## Ti₂Fe₄SnC (space group P4/mmm, tetragonal)
DFT (PBE) results
volume: 12.0 Å³/atom

## Ge₂Si (space group Imm2, orthorhombic)
SCAN results
calculated smallest direct gap: 1.286 eV

## NbP (space group F4̄3m, cubic)
r2SCAN meta-GGA results
remark: doubtful: it includes the strain energy of another functional's geometry
energy relative to the I41md structure: 936.8 meV/atom

## Cu₂InGaO₄ (space group P3̄m1, trigonal)
DFT (PBE) results
remark: doubtful
hole mass (harmonic mean over directions): 3.073 m_e

## Co₄SiO₇ (space group P6₃, hexagonal)
PBE+U results
volume: 10.3 Å³/atom

## LiTl2Bi3Se6 (space group C2/m), -0.75% biaxial strain in the (010) plane
RPBE results
calculated smallest direct gap: 0.797 eV

## BeHgZn₂Te₄ (space group C2, monoclinic)
PBE+D3(BJ) results
mean electron effective mass: 0.09 m_e

## WMoN (space group P2/m)
MACE-MPA-0 (machine-learned potential) results
volume: 11.9 Å³/atom

## HfTi₂NbSi₈ (space group Pm, monoclinic)
DFT (PBEsol) results
density of states within about 0.4 eV of the Fermi level: 0.368 states/eV per atom

## Ta5TiC6 (space group C2/m)
PET-MAD-S 1.6 (machine-learned potential) results
shear modulus (Hill average): 151.3 GPa
Young's modulus (Hill average): 378.6 GPa
Poisson's ratio (Hill average): 0.251
longitudinal speed of sound in a polycrystal: 5.928 km/s
transverse speed of sound in a polycrystal: 3.418 km/s
elastic Debye temperature: 508.9 K
expt.: Ta5TiC6 (alloy, Fm-3m): Young's modulus = 544 GPa

## AuNi₃In₂ (space group P6̄m2, hexagonal)
revPBE results
calculated band gap: 0.00 eV

## Sc₃AlN₄ (space group P4̄3m, cubic), +0.75% uniaxial strain along [110]
GW (G0W0@PBE) results
calculated smallest direct gap: 3.478 eV

## In3GaAs3Sb (space group Amm2)
DFT (PBEsol) results
formation energy: -0.13 eV/atom

## GeNi₂O₄ (space group I4̄2m, tetragonal)
DFT (PBEsol) results
net magnetic moment: 0.57 μB/atom

## Y₂AlN₃ (space group P6₃mc, hexagonal)
PBE0@PBE results
calculated band gap: 3.48 eV

## Ba₂PbTiO₆ (space group P4/mmm, tetragonal), at 8 GPa
DFT (PBE) results
hole mass (harmonic mean over directions): 1.198 m_e

## ScPO₄ (space group I4̄, tetragonal), on the lattice of AlPO4
r2SCAN meta-GGA results
remark: without LO-TO splitting
highest zone-center phonon frequency: 1034 cm-1

## ZnIn₂S₄ (space group I4̄, tetragonal)
SevenNet-l3i5 (machine-learned potential) results
volume: 25.0 Å³/atom
expt.: ZnIn2S4 (R3m): volume = 22.65 Å³/atom (diffraction)

## NaNbS₂ (space group P6₃/mmc, hexagonal), +3% biaxial strain in the (10-10) plane, other dimensions held
DFT (PBEsol) results
hole mass (harmonic mean over directions): 0.655 m_e
energy relative to the unstrained cell: 17.63 meV/atom
mean in-plane stress, positive in tension: 4.946 GPa

## Pb₂TiMoO₆ (space group I4/m, tetragonal)
r2SCAN meta-GGA results
formation energy: -2.10 eV/atom

## VHfTaSe₆ (space group P3m1, trigonal), -1.5% biaxial strain in the (0001) plane
PBE+D3(BJ) results
density of states within about 0.2 eV of the Fermi level: 0.455 states/eV per atom
spin polarisation near the Fermi level: 20.06 %
largest spin moment on one atom: 1.046 μB
energy relative to the unstrained cell: 4.235 meV/atom
mean in-plane stress, positive in tension: -1.921 GPa

## Re₂Se₃Te (space group P3m1, trigonal), at 4 GPa
rev-vdW-DF2 results
lattice constant a: 3.263 Å
lattice constant c: 12.78 Å
density: 10.38 g/cm³
mean distance to the nearest neighbour: 2.554 Å
mean distance from the Re site to its 6 nearest neighbours: 2.576 Å

## perovskite-type GdRh₃B, -3.6% uniaxial strain along [001], other dimensions held
r2SCAN meta-GGA results
net magnetic moment: 1.29 μB/atom
expt.: unstrained GdRh3B (cubic perovskite, Pm-3m): saturation moment per atom = 1.374 μB (ceramic, 2 K, isothermal magnetisation)

## VPtS₂Se₂ (space group C2/m, monoclinic)
DFT-LDA results
net magnetic moment: 0.19 μB/atom